First-principles data

r2SCAN+rVV10 run on ScCuGe (P-62m) finished: net moment = 0.00 μB/atom
r2SCAN+rVV10 run on MnS (P6₃/mmc) finished: energy of formation = -1.10 eV/atom; vs measured: MnS (Fm-3m): formation enthalpy = -204.2 kJ/mol (298 K)
HSE06+D3 run on Hg₂BrF₃ (Cm) finished: net moment = 0.00 μB/atom
strained cells' levels (r2SCAN, without spin-orbit coupling) run on Ba₃MgGeN₄ (Pnna) finished: electrons' deformation potential = 1.7 eV
DFT-PBEsol run on Re₂Si (P6₃/mmc) finished: phonon-limited resistivity at 300 K along the best direction = 26.55 μΩ cm, ratio of the highest to the lowest resistivity by direction = 1.87, resistivity at 300 K of a square wire 8 nm wide = 31.1 μΩ cm
DFT-PBEsol run on SnTaS₂ (P6₃/mmc) finished: volume = 20.4 Å³/atom; vs measured: volume = 20.49 Å³/atom (diffraction)
DFT-r2SCAN run on B2 TiCo finished: net moment = 0.45 μB/atom
DFT-r2SCAN run on Cs₂PtI₆ (Fm3̄m), temperature: 300, doping: 20 finished: complexity factor with 10²⁰ electrons per cm³ at 300 K = 2.6, ratio of the best axis's peak power factor with electrons at 300 K to the worst axis's at that doping = 1.0, complexity factor with 10²⁰ holes per cm³ at 300 K = 2.0, ratio of the best axis's peak power factor with holes at 300 K to the worst axis's at that doping = 1.0
r2SCAN+rVV10 run on GeNb₂Te₄ (P2₁/c), orbitals: Ge Nb Te finished: exfoliation energy = 19.4 meV/Å², share of Ge s at the top of a free layer's filled states = 0.0 %, share of Ge p at the top of a free layer's filled states = 0.0 %, share of Nb s at the top of a free layer's filled states = 0.0 %, share of Nb d at the top of a free layer's filled states = 75 %, share of Te s at the top of a free layer's filled states = 1 %
r2SCAN+rVV10, from the optical spectrum run on 211 MAX phase Lu₂SnC, wavelength: 633, thickness: 10 finished: plasma energy of the free electrons = 4.71 eV
DFT-PBE run on InZrS2 (R-3m) finished: energy of formation = -1.14 eV/atom
DFT-r2SCAN run on Na₃BaHg₂ (P6/mmm) finished: energy of formation = -0.26 eV/atom
r2SCAN+rVV10 run on RaTeI (Pma2) finished: net moment = 0.00 μB/atom
DFT-r2SCAN run on LiPt₂Zn (P4/mmm) finished: phonon-limited resistivity at 300 K = 4.1 μΩ cm
r2SCAN+rVV10 run on Nb₂CBr₂ (R3̄m) finished: energy of formation = -0.94 eV/atom
r2SCAN+rVV10, averaged at 300 K run on ZnBe₂I₄Br₂ (Ibam) finished: mean hole mass = 1.66 mₑ